Simulation summary

| Formula | Space group | System | Theory | Remark | Result | measured |
|---|---|---|---|---|---|---|
| Sr₂Ca₄TeSe₂S₃ | C2 | - | r²SCAN+D3(BJ) | - | orientationally averaged electronic relative permittivity εr,∞ 4.878; long-wavelength index of refraction (isotropic average) 2.209 | - |
| ScTi2B6 | P6/mmm | - | PET-OMat-S (machine-learned potential) | without LO-TO splitting | highest-frequency Γ mode without LO–TO splitting 885 cm-1 | - |
| HfZr4Cu | P4/mmm | - | DFT-PBEsol | - | bulk modulus K 107 GPa | - |
| Zr₂PdAl₃ | R-3m | +1.5% uniaxial strain parallel to [1-100] | optB88-vdW | - | DOS within ~0.2 eV of EF 1.038 states/eV per atom; strain energy Es 2.146 meV per atom; axial stress under uniaxial loading (tensile positive) 2.588 GPa | - |
| Cs₃AuC₄N₄ | R3c | - | GW (G₀W₀@r²SCAN) | - | calculated Eg 6.3 eV | - |
| VPt | P4/mmm | -1% biaxial strain in the (001) plane | HSE12s+SOC | - | calculated Eg 0.0 eV | - |
| Al₅P₄Sb | R3m | -0.5% (0001) biaxial strain | PET-OMAD-S (machine-learned potential) | - | strain energy Es 0.530 meV per atom; mean biaxial stress (tension positive) -0.779 GPa | - |
| La₂OCl | R-3m | - | BEEF-vdW | - | lowest q = 0 optical phonon frequency ν_opt (minus sign if imaginary) 104.0 cm-1 | - |
| polar orthorhombic HfO₂ | Pca2₁ | -1.5% uniaxial strain parallel to [001] | DFT-PBEsol | without LO-TO splitting | highest-frequency Γ mode without LO–TO splitting 738 cm-1 | unstrained HfO2 (P21/c): highest zone-centre phonon = 773 cm⁻¹ (Raman scattering) |
| BAs | R-3m | in the BP lattice | DFT-HSE06 | - | calculated Eg 1.0 eV | unstrained BAs (zincblende, F-43m): band gap = 1.82 eV |
| chalcopyrite MgSiP₂ | I-42d | - | DFT-r2SCAN | - | lowest q = 0 optical phonon frequency ν_opt (minus sign if imaginary) 133.2 cm-1; mean κ_lat (T = 300 K) 26.93 W/(m K); phonon thermal conductivity perpendicular to the c-axis at room temperature 26.95 W/(m K); c-axis lattice thermal conductivity at room temperature 26.90 W/(m K); average lattice thermal conductivity of the isotopically pure crystal at room temperature 27.59 W/(m K) | - |
| ZnGa₃Si₄ | Imm2 | - | HSEsol | - | calculated Eg 0.0 eV | - |